Calculations on ZrSnSe$_4$ [I$\bar{4}$, #82] with hybrid DFT (HSE06) yield a calculated energy gap of 1.6 eV.
Calculations on a sheet of Hf2Pt2Se3S5 with DFT (LDA) yield an electron affinity (EA) of 5.0 eV.
With PBE+D3(BJ), we obtain for a nanosheet of Sc$_2$SeTe$_2$ [R3m, #160] (3 ML) (remark: doubtful) a VBM depth below vacuum of 5.0 eV.
Calculations on ScInAlGaO$_6$ [R3, #146] with DFT (PBEsol) yield a m$_e$* of 0.35 mₑ.
Calculations on Al$_3$GaTe$_3$Se [Immm, #71] with LAK yield a N(E) within ~0.4 eV of E$_F$ of 0.348 states/eV per atom.
With PW91, we obtain for ordered Sb$_2$S$_{1.5}$Te$_{1.5}$(010) surface [C2/m, #12] (film thickness 8.2 Å) a calculated energy gap of 1.3 eV.
With DFT (PBEsol), we obtain for Mo$_2$CuAl$_5$ [P4/mmm, #123] a N(E) within ~0.4 eV of E$_F$ of 0.181 states/eV per atom.
Calculations on the (100) surface of HfTiGeSi3 [C2] (8.6 Å film) with optB88-vdW (remark: doubtful: it includes the strain energy of another functional's geometry) yield an E$_{surf}$ of 1.7 J m⁻².
With PET-OMat-S+D3(BJ) (machine-learned potential), we obtain for BiSbSTe$_2$ [R3m, #160] a mean atomic volume of 30 Å³/atom.
With MACE-MPA-0 (machine-learned potential), we obtain for Cu$_3$Al$_2$InO$_6$ [C2/m, #12] a Hill shear modulus of 57.32 GPa, an E$_{VRH}$ of 151.6 GPa, a maximum zone-centre phonon frequency ω$_{max}$ of the modelled cell of 677.8 cm^-1 and an energy of mixing ΔE$_{mix}$ (reference states: CuInO$_2$ and CuAlO$_2$, both in space group R$\bar{3}$m) of 37.85 meV atom⁻¹.
Calculations on CaF2-type CoSi$_2$ with GFN1-xTB (tight binding) yield a bulk modulus of 173 GPa. Experiment gives CoSi2 (Fm-3m) a bulk modulus of 158 GPa (298 K, 660 A film on Si(100), from fitted C11 and C12, Brillouin scattering).
Calculations on a neutral O interstitial in Th2SiGeO8 [I-4m2] (48-atom cell, from the pure elements) with DFT (PBEsol) yield a formation enthalpy of 1.3 eV.
With DFT (PBE), we obtain for NbSiC$_2$(11$\bar{2}$0) surface [R3m, #160] (film thickness 8.0 Å) an E$_{surf}$ of 1.7 J m⁻².
Calculations on a sheet of PtSSe [C2/m] (2 layers) with rev-vdW-DF2 yield a mean nearest-neighbor separation of 2.441 Å, a geometric thickness (center to center of the outermost atoms) of 7.787 Å and a mean interlayer spacing ⟨d⟩ of 5.139 Å.
With MACE-MPA-0 (machine-learned potential), we obtain for He$_{i}$ (q = 0) in TiO$_2$-II [Pbcn, #60] (oxygen-rich, 24 atoms/cell) a formation enthalpy of 0.9 eV.
Calculations on a (10-10) film of BN (about 9 Å thick, with Al for the outermost B) with WC yield a work function Φ of 3.9 eV.
With vdW-DF, we obtain for Ag substituting for Au in LaAu [Cmcm] (under -0.5% of biaxial strain in the (001) plane, 1 in 12) (remark: doubtful: it includes the strain energy of another functional's geometry) a substitution energy of 1.2 eV.
Calculations on a (10$\bar{1}$0) thin film of LiCl (roughly 14 Å in thickness, outermost Cl sites occupied by F) with HSE06@PBE yield a calculated direct band gap of 6.988 eV.
Calculations on a nanosheet of 2H-NbS$_2$ (4 ML) with PBE+D3(BJ) yield a work function Φ of 6.1 eV.
Calculations on eta2-AlCu(100) surface (film thickness 18.9 Å) with DFT (r2SCAN) yield an E$_{surf}$ of 1.5 J m⁻².
Calculations on the (100) surface of SrCu2O3 [Cmmm] (6.0 Å film) with DFT (PBE) yield a mean nearest-neighbor separation of 2.029 Å, a slab thickness d between the centres of the outermost atoms of 4.099 Å and a closest atom–atom distance of 1.881 Å.
Calculations on Cl substituting for Se in 1T-PtSe2 [P-3m1] (1 in 18) with r2SCAN+rVV10 yield a N(E) within ~0.4 eV of E$_F$ of 0.270 states/eV per atom.
With TPSS, we obtain for a sheet of 3R-MoSe2 [R3m] (1 layer) a directional harmonic mean hole mass ⟨1/m$_h$*⟩⁻¹ of 0.656 mₑ.
With DFT (LDA), we obtain for NaYS$_2$ [R$\bar{3}$m, #166] a calculated largest E$_g$ near the Fermi energy of 2.139 eV and a calculated energy gap between occupied and unoccupied states of 2.139 eV. In the lab, NaYS2 (R-3m) shows an optical gap of 4.01 eV (at room temperature, from photoluminescence excitation spectra, on an Eu-doped single crystal).
With DFT (PBEsol), we obtain for wurtzite AlN(10$\bar{1}$0) surface (film thickness 13.6 Å) an electron affinity (EA) of 3.0 eV. Experiment gives AlN (P63mc) an electron affinity of 1.9 eV.
With DFT (r2SCAN), we obtain for MnS [Fm$\bar{3}$m, #225] a calculated energy gap of 0.0 eV.
With DFT (PBEsol), we obtain for Vac$_{La}$ (q = 0) in NaLaZr$_2$O$_6$ [Imm2, #44] (supercell size: 40 atoms, reference: pure elements) a formation enthalpy of 11.9 eV.
Calculations on a nanosheet of SnSTe [P3m1, #156] (1-layer) with r2SCAN+D3(BJ) (remark: doubtful) yield a work function Φ of 5.7 eV.
Calculations on a nanosheet of ordered GaSe$_{0.5}$S$_{0.5}$ with DFT (r2SCAN) yield a lattice constant a of 3.679 Å and a geometric thickness (center to center of the outermost atoms) of 4.667 Å.
Calculations on Ge$_{As}$ (site 2 of 2) in ordered AlP$_{0.5}$As$_{0.5}$ [Cm, #8] (substituted fraction x = 1/12) with DFT (r2SCAN) (remark: doubtful: it includes the strain energy of another functional's geometry) yield a substitution energy of 2.4 eV.
With optB88-vdW, we obtain for Vac$_{S}$ (q = 0) in ordered PbS$_{0.5}$Se$_{0.5}$ [R$\bar{3}$m, #166] (28 atoms/cell) a calculated largest E$_g$ near the Fermi energy of 0.557 eV and a calculated energy gap between occupied and unoccupied states of 0.557 eV. In experiments on undoped PbS0.5Se0.5 (alloy, Fm-3m), the band gap is 0.33 eV (300 K).
Calculations on FeCoNi [Imm2, #44] with DFT (PBE) yield a N(E) within ~0.2 eV of E$_F$ of 1.133 states/eV per atom, a Fermi velocity averaged over the Fermi surface of 2.449 10⁵ m/s, a spin polarization around the Fermi energy of -72.41 % and a maximum local spin moment of 2.582 Bohr magnetons.